Mo3 O8 Zn2 [P6_3mc], at the r2SCAN+U geometry / HSE06 with spin-orbit coupling / calculated lowest direct bandgap 2.91 eV; vs experiment: smallest direct gap 1.9 eV (single crystal, photoelectrochemical photocurrent spectrum)
Bi1 I1 O4 [Pca2_1] / HSE06+D3 / calculated lowest direct bandgap 3.95 eV